Computed values

| formula | space group | case | functional | remark | result | observed |
|---|---|---|---|---|---|---|
| hexagonal WC | - | pressurized to 4 GPa | DFT-PBEsol | - | ρλ product along [001] 26.59 10⁻¹⁶ Ω m² | - |
| YScGaN3 | P3m1 | - | DFT (LDA) | - | average high-frequency dielectric constant 9.914 | - |
| Ge4SSe3 | Cm | - | rev-vdW-DF2 | - | conduction-band effective mass 0.24 m_0 | - |
| Ga4TeSe2S | R3m | - | PET-OMAD-S+D3(BJ) (machine-learned potential) | - | atomic volume 23.3 Å³ per atom | - |
| InGaP2 | P3m1 | -2.25% biaxial strain in (10-10), no Poisson relaxation | MACE-MPA-0 (machine-learned potential) | - | total energy per atom referenced to zero strain 13.28 meV per atom; average in-plane stress (tensile positive) -4.149 GPa | - |
| Hf3TaS6Se2 | - | isolated sheet | SCAN | - | workfunction 5.27 eV | - |
| NiAs-type MnSb | P63/mmc | (0001) biaxial strain, ε = -1% | DFT-PBE | - | calculated band gap 0.00 eV | - |
| ZrWC2 | Pmm2 | -1% [001] uniaxial strain | WC | - | calculated band gap 0.00 eV | - |
| W4Se7Te | P3m1 | -4.5% biaxial strain in (0001), no Poisson relaxation | DFT-PBE | - | directional harmonic mean hole mass ⟨1/mh*⟩⁻¹ 0.619 m_0 | - |
| Nb2C | R-3m | - | DFT-PBEsol | - | crystal density 7.876 g cm⁻³; mean nearest-neighbour distance 2.167 Å; unit cell dimension a 3.123 Å; unit-cell parameter c 14.81 Å; average nearest-neighbor distance at the 3-coordinate Nb site 2.167 Å | Nb2C (phase not stated): density 7.8 g/cm³ |
| Ti2Cr2AlN3 | P63mc | - | MACE-MPA-0 (machine-learned potential) | - | heat of formation -0.94 eV/atom | - |
| clausthalite (PbSe) | - | +0.8% [110] uniaxial strain | DFT (LDA) | - | frequency of the lowest Γ-point optical mode (negative values denote imaginary frequencies) 26.54 cm^-1 | - |
| AuAlS2 | C2/m | - | DFT-PBE | - | average DOS within approximately ±0.2 eV of the Fermi level 0.135 states/eV per atom | - |
| Al4TeSe2S | P3m1 | - | PBE+D3(BJ) | - | calculated minimum vertical band gap 1.026 eV | - |
| Ga4Se3Te3 | - | isolated sheet | DFT-PBE | doubtful | EA 4.41 eV | - |
| Ge | Ia-3 | - | DFT (LDA) | - | frequency of the lowest Γ-point optical mode (negative values denote imaginary frequencies) 81.34 cm^-1 | - |
| ScGaAl2N4 | P3m1 | +1.5% biaxial strain in the (0001) plane | PET-MAD-S 1.6 (machine-learned potential) | - | total energy per atom referenced to zero strain 5.794 meV per atom; average in-plane stress (tensile positive) 5.191 GPa | - |
| ScAuGe | P63mc | pressurized to 10 GPa | TPSS | - | atomic volume 17.2 Å³ per atom | ScAuGe (P63mc) at ambient pressure: volume 18.34 Å³/atom (diffraction) |
| BaAg2S2 | P-3m1 | - | DFT-PBE | - | atomic volume 24.9 Å³ per atom | volume 23.97 Å³/atom (diffraction) |
| HfVO4 | Pmc21 | -0.5% [001] uniaxial strain | DFT (LDA) | doubtful | spin polarization near EF 45.76 % | - |
| wurtzite MgTe | P63mc | +2% biaxial strain in (11-20), no Poisson relaxation | WC | - | calculated minimum vertical band gap 2.159 eV | unstrained MgTe (β, wurtzite, P63mc): band gap 3.49 eV (direct) |
| InGaZnO4 | R3m | (0001) biaxial strain, ε = +1% | DFT-PBEsol | - | calculated band gap 1.17 eV | unstrained InGaZnO4 (R-3m): band gap 3.27 eV (powder, optical gap) |
| TiV | R-3m | - | MEAM (force field) | - | Hill shear modulus 25.04 GPa; polycrystalline Young's modulus (Hill) 69.78 GPa; ΔE relative to P-6m2 37.47 meV per atom; isotropic Poisson ratio (VRH) 0.394; longitudinal acoustic velocity (polycrystalline average) 5.337 km/s; aggregate shear-wave velocity VS 2.236 km/s | - |
| IrO2 | Pa-3 | (111) biaxial strain, ε = +2% | DFT-PBE | doubtful | average DOS within approximately ±0.4 eV of the Fermi level 0.626 states/eV per atom | - |
| HgGa2S4 | P1 | - | DFT-PBEsol | doubtful | mean nearest-neighbour distance 2.303 Å | - |
| TiTaO4 | I41md | - | DFT-PBEsol | - | heat of formation -2.96 eV/atom | - |
| Sr2SnS4 | Ama2 | -1.2% biaxial strain in the (010) plane | mBJ | - | conduction-band effective mass 0.99 m_0 | - |
| ScAlN2 | P4/mmm | - | GW (G₀W₀@PBE) | - | calculated band gap 1.74 eV | - |
| Bi3SbSTe5 | P1 | sheared by +1.5% between the [010] and [100] axes | PBEsol+D3(BJ) | - | calculated minimum vertical band gap 0.227 eV | - |
| ReMoO6 | Imma | pressurized to 4.5 GPa | r2SCAN+rVV10 | - | average DOS within approximately ±0.4 eV of the Fermi level 0.179 states/eV per atom | - |
| BaBiO2Cl | Cmcm | +2% biaxial strain in the (001) plane | DFT (LDA) | - | longest O–neighbour distance in the first coordination sphere 2.179 Å; out-of-plane strain ε⊥ for the (001) orientation -0.832 % | - |
| GeSb2Se2Te2 | - | isolated sheet | PBE0@PBE | doubtful | VBM depth below vacuum 5.41 eV | - |